Simulation summary

Cd$_2$Mg$_2$Te$_5$Zn (R3m, No. 160) / DFT-r2SCAN / computed smallest direct gap 1.553 eV
GaO$_3$Sc (C2/m, No. 12) / DFT-HSE06 / computed smallest direct gap 5.866 eV
B$_2$InN$_3$ (Cmc2$_1$, No. 36), +1.5% biaxial strain in (100), no Poisson relaxation / PBE+D4 / computed smallest direct gap 0.595 eV
C$_2$Cs$_2$Pt (P$\bar{3}$m1, No. 164) / HSE06@PBE / computed smallest direct gap 2.099 eV
B$_4$PSb$_3$ (P$\bar{4}$3m, No. 215) / revTPSS / computed smallest direct gap 0.785 eV
Al$_4$CdO$_8$Sn (C2/m, No. 12), in the MgSnAl$_4$O$_8$ lattice / DFT-PBE / computed smallest direct gap 1.480 eV
Br$_2$CdCl$_2$Zn (Cm, No. 8), (100) plane strained biaxially by +1% / HSE06@PBE / computed smallest direct gap 4.446 eV
HfO$_3$Pb (Amm2, No. 38), (100) plane strained biaxially by -1.2% / DFT-r2SCAN / computed smallest direct gap 3.253 eV; vs experimental value: unstrained HfO3Pb (perovskite, Pbam): band gap 3.4 eV (optical measurement)
Pb$_5$Se$_2$Te$_3$ (C2/m, No. 12) / DFT-r2SCAN / computed smallest direct gap 0.717 eV
BaO$_2$Sr (R$\bar{3}$m, No. 166), (0001) plane strained biaxially by -4.5% / GW (G0W0@PBE) / computed smallest direct gap 3.808 eV
CaS2 (I4/mmm) / PBE0@PBE / computed smallest direct gap 3.251 eV
MoSTe (R3m, No. 160) / DFT-r2SCAN / computed smallest direct gap 1.518 eV
zinc-blende CdS (F-43m), +1.5% biaxial strain in the (111) plane, other dimensions held / WC / computed smallest direct gap 0.874 eV; vs experimental value: unstrained CdS (sphalerite, F-43m): band gap 2.42 eV (298 K)
NaAgClBr (R3m), +1.5% biaxial strain in the (0001) plane, other dimensions held / RPBE / computed smallest direct gap 2.513 eV
YScAlN3 (Imm2), -3% biaxial strain in the (010) plane / GW (G0W0@PBE) / computed smallest direct gap 2.155 eV
LaYO3 (P-3m1), +2.4% biaxial strain in the (0001) plane / HSE06@PBE / computed smallest direct gap 5.671 eV
O$_6$Pb$_2$SnTi (Imm2, No. 44) / PBEsol+U / computed smallest direct gap 2.431 eV
Ge6STe5 (P1), +1.5% biaxial strain in the (001) plane, other dimensions held / HSE06@PBE / computed smallest direct gap 0.930 eV
O$_9$Pb$_3$Ti$_2$Zr (Cmm2, No. 35), +3.6% [010] uniaxial strain, lateral dimensions fixed / DFT-PBEsol / computed smallest direct gap 2.790 eV
O$_6$Pb$_2$TiZr (Pmm2, No. 25), (100) plane strained biaxially by -0.75% / DFT (LDA) / computed smallest direct gap 2.381 eV
Si$_3$Sn$_5$ (P$\bar{4}$3m, No. 215) / DFT-HSE06 / computed smallest direct gap 0.412 eV
AlB$_2$N$_3$ (Amm2, No. 38) / HSE06@PBE / computed smallest direct gap 4.475 eV
KLaTiO4 (P4/nmm) / TASK / computed smallest direct gap 3.382 eV; vs experimental value: band gap 4.09 eV (powder)
GaS$_3$Sc (P3m1, No. 156) / GW (G0W0@PBEsol) / computed smallest direct gap 2.413 eV
As$_2$Ga$_3$P (P6$_3$mc, No. 186) / HSE06@PBE / computed smallest direct gap 1.287 eV
marcasite-type FeP2 (Pnnm) / DFT-HSE06 / computed smallest direct gap 1.984 eV
ThCN (C2/m), -1% biaxial strain in the (100) plane / DFT-HSE06 / computed smallest direct gap 2.747 eV
KO3Br (R3m), -3% biaxial strain in the (0001) plane / DFT-PBE / computed smallest direct gap 3.861 eV
GeSi$_9$ (I$\bar{4}$, No. 82), (001) plane strained biaxially by -2.4% / GW (G0W0@PBE) / computed smallest direct gap 1.328 eV
InS, atomically thin sheet, in-plane uniaxial ε = -0.75%, ⊥ shortest lattice translation / HSE06@PBE / computed smallest direct gap 2.957 eV
Br$_6$SeTl$_2$ (Fm$\bar{3}$m, No. 225), in the K$_2$SeBr$_6$ lattice / HSE06@PBE / computed smallest direct gap 2.675 eV
CO$_6$Si$_2$ (C2, No. 5) / GW (G0W0@PBE) / computed smallest direct gap 9.504 eV